First-principles data

yttrium niobate (YNbO₄) (#13) (initial structure: P2/c) was studied in PBE0@PBE, where its theoretical smallest direct gap equals 6.462 eV. Experiment gives YNbO4 (C2/c) an optical gap of 4.4 eV (at an unstated temperature, from Tauc plots of transmittance, on a single crystal). Within GW (G0W0@PBE), MgZnTe2 (P-4m2) is found to have a theoretical smallest direct gap of 2.345 eV. Within TASK, β-H₂CdO₂ ((0001) in-plane biaxial strain of +1%) is found to have a theoretical smallest direct gap of 3.868 eV. Within HSE06@PBE, Ag2O3 (Fdd2) (+0.8% uniaxial strain along [001]) is found to have a theoretical smallest direct gap of 1.870 eV. ZnBe₃S₃Se (#160) was studied in PBE+D3, where its theoretical smallest direct gap equals 2.645 eV. the barium strontium zirconium oxide BaSrZr₂O₆ (#25) was studied in HSE06@PBE, where its theoretical smallest direct gap equals 5.465 eV. the hafnium zirconium oxide HfZr₃O₈ (#38) (+1% equibiaxial strain in (010), other strain components zero) was studied in HSE06@PBE, where its theoretical smallest direct gap equals 6.218 eV. w-boron nitride (#186) was studied in optB88-vdW, where its theoretical smallest direct gap equals 8.349 eV. Measurements on BN (hexagonal (layered), P63/mmc) find a smallest direct gap of 6.42 eV (film, 300 K, photocurrent excitation spectroscopy). Within HSE03, PbBr2 (P3m1) is found to have a theoretical smallest direct gap of 3.186 eV. Experimentally, PbBr2 (Pnma) has an optical gap of 3.93 eV (8 K, two-photon excitation spectroscopy). Within PBE+D3(BJ), Ga2Al3As4Sb (R3m) (remark: doubtful: the gap is so narrow that the bands may be crossed or inverted) is found to have a theoretical smallest direct gap of 0.131 eV. the hafnium tin oxide Hf₃SnO₈ (#25) was studied in GW (G0W0@PBE), where its theoretical smallest direct gap equals 4.410 eV. Y₂GeSiO₇ (#8) was studied in HSE06@PBE, where its theoretical smallest direct gap equals 6.159 eV. Sc2In2GaN5 (R3m) was studied in DFT (LDA), where its theoretical smallest direct gap equals 1.363 eV. Within DFT-PBEsol, CsTe₂O₆ (#166) (+2% equibiaxial strain in (11-20), other strain components zero) is found to have a theoretical smallest direct gap of 0.422 eV. In the lab, unstrained CsTe2O6 (R-3m) shows a band gap of 1.36 eV (powder, diffuse reflectance). Within DFT (LDA), SiGe (C2/m) is found to have a theoretical smallest direct gap of 0.766 eV. SnSiO₄ (#14) (at 8 gigapascals) was studied in mBJ, where its theoretical smallest direct gap equals 3.915 eV. Within DFT-r2SCAN, the sodium tantalum niobium oxide Na₂TaNbO₆ (#146) ((0001) in-plane biaxial strain of -1%) is found to have a theoretical smallest direct gap of 3.156 eV. A sheet of MoSeTe was studied in HSE06@PBE, where its theoretical smallest direct gap equals 1.978 eV. Within DFT-PBE, SrC2-II (C2/c) is found to have a theoretical smallest direct gap of 2.619 eV. Sn₂S₃Se (#156) (+3% equibiaxial strain in (11-20), other strain components zero) was studied in PBE0@PBE, where its theoretical smallest direct gap equals 2.414 eV. Within PBE+D3(BJ), niobium(V) oxide (Nb₂O₅) (#11) (uniaxial [100] strain of -1.2%) is found to have a theoretical smallest direct gap of 2.873 eV. Experimentally, unstrained Nb2O5 (orthorhombic, Pbam) has a band gap of 3.5 eV. Within DFT (LDA), the barium scandium tantalum oxide Ba₂ScTaO₆ (#123) (same cell size and shape as Ba₂FeTaO₆) is found to have a theoretical smallest direct gap of 0.917 eV. Experiment gives unstrained Ba2ScTaO6 (Fm-3m) a band gap of 4.66 eV (powder, diffuse reflectance). ZnSnO2 (P4mm) (at 4 GPa) was studied in B3LYP, where its theoretical smallest direct gap equals 2.746 eV. calcium chloride (CaCl₂) (#225) ((001) in-plane biaxial strain of +1%) was studied in GW (G0W0@PBE), where its theoretical smallest direct gap equals 7.738 eV. Measurements on unstrained CaCl2 (Pnnm) find a band gap of 10.5 eV (single crystal, XPS and quantum yield). Within DFT-r2SCAN, a sheet of GaIn₃Se₃S (biaxial strain ε∥ = +1.5%) is found to have a theoretical smallest direct gap of 1.698 eV. SrBiSbO6 (P312) (at 20 GPa) was studied in DFT-PBE, where its theoretical smallest direct gap equals 2.221 eV. Within DFT-PBE, GeSiN2O (P21) (-1% biaxial strain in the (100) plane) is found to have a theoretical smallest direct gap of 3.768 eV. β-silicon nitride (at 3 gigapascals) was studied in r²SCAN0, where its theoretical smallest direct gap equals 7.200 eV. Experiment gives Si3N4 (c (cubic), Fd-3m) at ambient pressure a band gap of 4.8 eV. Within HSE06@PBE, a sheet of MgPbO2 (+2% biaxial strain in its plane) is found to have a theoretical smallest direct gap of 2.933 eV. GeSi₂ (#8) was studied in HSE06@PBE, where its theoretical smallest direct gap equals 1.006 eV. the strontium calcium zirconium oxide SrCaZr₂O₆ (#123) was studied in LAK, where its theoretical smallest direct gap equals 4.215 eV. the molybdenum tungsten oxide MoWO₆ (#99) (+3% [100] uniaxial strain, lateral dimensions fixed) was studied in DFT-PBE, where its theoretical smallest direct gap equals 0.163 eV.